Calculated properties

Calculations on MnO6OsY in #149 with r2SCAN+U yield a V/N of 11.9 Å³ per atom.
With r2SCAN meta-GGA, we obtain for Ta4W3 in I4/mmm a net magnetization of 0.00 μB per atom.
With r2SCAN meta-GGA, we obtain for B2CoFe3 in #63 a heat of formation of -0.24 eV per atom.
Measurements on HfSSi (P4/nmm) find a volume of 16.52 Å³/atom (diffraction). With r2SCAN+rVV10, we obtain for HfSSi in #129 a V/N of 16.5 Å³ per atom.
With DFT (PBE), we obtain for BiK2Tl in #225 a net magnetization of 0.00 μB per atom.
Calculations on Ni9O10 in #164 with r2SCAN+U yield a maximum local moment m_max of 1.66 μB, a μ_0M_s of 0.00 T and a lowest energy among non-FM spin configurations, referenced to FM of -98 meV per magnetic atom.
With G0W0 with the Bethe-Salpeter equation (from r2SCAN), we obtain for Cl6SnZr in #163 a calculated G0W0+BSE optical gap of 3.62 eV, a lowest zero-momentum exciton energy E_X (G0W0/BSE) of 3.65 eV and a calculated exciton binding energy included in the optical gap of 1.10 eV.
With r2SCAN meta-GGA, we obtain for Al8Fe4Ta in #139 a maximum local moment m_max of 1.89 μB, a μ_0M_s of 0.44 T, an absolute spin polarisation at the Fermi level of 5 % and a lowest energy among non-FM spin configurations, referenced to FM of 21 meV per magnetic atom.